- NaMgBO₃ in C2/c: r²SCAN formation energy -2.6 eV per atom
- HfCu intermetallic in Cm: PET-OMAD-S (machine-learned potential) formation energy -0.1 eV per atom
- ordered In₀.₅GaAl₀.₅O₃ in Cm: GGA-PBEsol formation energy -2.0 eV per atom
- rubidium lithium osmium oxide Rb₂LiOs₂O₆ in R3̄: DFT-LDA (remark: doubtful: it includes the strain energy of another functional's geometry) formation energy -1.5 eV per atom
- ordered Mg₀.₅Hg₁.₅SnSe₄ in C2: PET-OMAD-S+D3(BJ) (machine-learned potential) formation energy -0.4 eV per atom
- ordered Zr₀.₅Ti₀.₅Te₂ in P3̄m1: SevenNet-l3i5 (machine-learned potential) (remark: doubtful: it includes the strain energy of another functional's geometry) formation energy -0.8 eV per atom
- La2MnN2Cl2 in I4/mmm: GGA-PBE formation energy -1.6 eV per atom
- Sc2MnSe4 in Fd-3m: GGA-PBEsol (remark: doubtful: it includes the strain energy of another functional's geometry) formation energy -1.3 eV per atom
- indium silver oxide In₃Ag₅O₄ in C2/m: PW91 (remark: doubtful: it includes the strain energy of another functional's geometry) formation energy -0.3 eV per atom
- Ta₄OSe₇ in P3m1: MACE-MPA-0 (machine-learned potential) (remark: doubtful: it includes the strain energy of another functional's geometry) formation energy -0.9 eV per atom
- normal spinel Mg2TiO4 in Fd-3m: DFT-LDA formation energy -3.3 eV per atom; vs experimental value: formation enthalpy = -2164 kJ/mol (298 K)
- fluorite titania in Fm3̄m: GGA-PBE (remark: doubtful: it includes the strain energy of another functional's geometry) formation energy -2.7 eV per atom; vs experimental value: TiO2 (phase not stated): formation enthalpy = -944.7 kJ/mol (298 K)
- indium gallium aluminum antimonide InGa₃Al₂Sb₆ in Cm: PET-MAD-S 1.6 (machine-learned potential) formation energy -0.2 eV per atom
- Co₂NiAg intermetallic in Pmm2: r²SCAN (remark: doubtful: it includes the strain energy of another functional's geometry) formation energy 0.3 eV per atom
- strontium lead titanium oxide Sr₂PbTiO₆ in Amm2: GGA-PBEsol formation energy -2.4 eV per atom
- zinc tin oxide ZnSnO₂ in P4mm: SevenNet-l3i5 (machine-learned potential) (remark: doubtful: it includes the strain energy of another functional's geometry) formation energy -1.1 eV per atom
- ZnCdIn4Se8 in C2: PET-OMat-S+D3(BJ) (machine-learned potential) formation energy -0.6 eV per atom
- CsLiTa2O6 in Amm2: WC (remark: doubtful: it includes the strain energy of another functional's geometry) formation energy -2.6 eV per atom
- calcium zinc oxide Ca₂Zn₃O₅ in R3m: PBEsol+D3(BJ) (remark: doubtful: it includes the strain energy of another functional's geometry) formation energy -2.0 eV per atom
- ordered W₀.₇₅Mo₀.₂₅O₃ in P4/mmm: r²SCAN (remark: doubtful: it includes the strain energy of another functional's geometry) formation energy -2.2 eV per atom
- Zn₆Se₃TeS₂ in P2: PET-OMat-S (machine-learned potential) formation energy -0.5 eV per atom
- ordered LiTa₀.₅Nb₀.₅O₃ in R3̄: GGA-PBE (remark: doubtful: it includes the strain energy of another functional's geometry) formation energy -2.7 eV per atom
- strontium scandium titanium oxide SrSc₂TiO₆ in R3: LAK (remark: doubtful: it includes the strain energy of another functional's geometry) formation energy -3.6 eV per atom
- NiBr2 in R-3m: DFT-LDA formation energy -0.6 eV per atom; vs experimental value: formation enthalpy = -212 kJ/mol, or -0.732 eV/atom (298.15 K, solution calorimetry in HCl)